Calculated properties

K-Au-Sn compound K3AuSn4 (space group Pmmn, orthorhombic) by r2SCAN meta-GGA → electronic dielectric constant 11.9, ε_ionic 4.10, optical refractive index 3.45, birefringence magnitude 1.578, normal-incidence reflectivity from ε_∞ 0.303, optical polarizability 54.4 Å³ per formula unit
antifluorite Na2Te by r2SCAN and r2SCAN+rVV10 → electronic dielectric constant 3.89, ε_ionic 2.82, optical refractive index 1.97, birefringence magnitude 0.000, normal-incidence reflectivity from ε_∞ 0.107, optical polarizability 11.1 Å³ per formula unit
palladium gallium fluoride PdGaF6 (space group P-1, triclinic) by HSE06 hybrid DFT → electronic dielectric constant 2.84, optical refractive index 1.69, birefringence magnitude 0.065, normal-incidence reflectivity from ε_∞ 0.065, optical polarizability 8.75 Å³ per formula unit
calcium indium zirconium oxide CaIn2ZrO6 (space group R3, rhombohedral) by HSE06 hybrid DFT → electronic dielectric constant 3.91, optical refractive index 1.98, birefringence magnitude 0.056, normal-incidence reflectivity from ε_∞ 0.108, optical polarizability 15.5 Å³ per formula unit
gold fluoride AuF4 (space group Fdd2, orthorhombic) by HSE06 hybrid DFT → electronic dielectric constant 3.92, optical refractive index 1.98, birefringence magnitude 0.410, normal-incidence reflectivity from ε_∞ 0.108, optical polarizability 8.18 Å³ per formula unit
lead oxide Pb2O3 (space group Cmcm, orthorhombic) by r2SCAN and r2SCAN+rVV10 → electronic dielectric constant 6.71, ε_ionic 24.3, optical refractive index 2.59, birefringence magnitude 0.136, normal-incidence reflectivity from ε_∞ 0.196, optical polarizability 11.8 Å³ per formula unit
InAg2AsS4 (space group P1, triclinic) by r2SCAN meta-GGA → electronic dielectric constant 9.54, ε_ionic 8.80, optical refractive index 3.09, birefringence magnitude 0.181, normal-incidence reflectivity from ε_∞ 0.261, optical polarizability 29.7 Å³ per formula unit
Rb2Ti4O9 (space group C2/m) by HSE06 hybrid DFT → electronic dielectric constant 3.82, optical refractive index 1.95, birefringence magnitude 0.230, normal-incidence reflectivity from ε_∞ 0.104, optical polarizability 24.2 Å³ per formula unit
SrMn(CO3)2 (space group R-3) by HSE06 hybrid DFT → electronic dielectric constant 2.73, optical refractive index 1.65, birefringence magnitude 0.186, normal-incidence reflectivity from ε_∞ 0.061, optical polarizability 10.6 Å³ per formula unit
Sr3W2O9 (space group C2/c) by r2SCAN meta-GGA → electronic dielectric constant 4.30, ε_ionic 41.7, optical refractive index 2.07, birefringence magnitude 0.120, normal-incidence reflectivity from ε_∞ 0.122, optical polarizability 22.7 Å³ per formula unit
CsHg(NO3)Cl2 (space group P63/mmc) by r2SCAN meta-GGA → electronic dielectric constant 2.74, optical refractive index 1.65, birefringence magnitude 0.047, normal-incidence reflectivity from ε_∞ 0.061, optical polarizability 15.3 Å³ per formula unit, largest ω_LO among the polar modes 1383 cm^-1; vs experiment: size of the birefringence 0.145 (at 546 nm)
perovskite RhNdO3 (space group Pnma, orthorhombic) by HSE06 hybrid DFT → electronic dielectric constant 6.39, optical refractive index 2.53, birefringence magnitude 0.089, normal-incidence reflectivity from ε_∞ 0.188, optical polarizability 9.34 Å³ per formula unit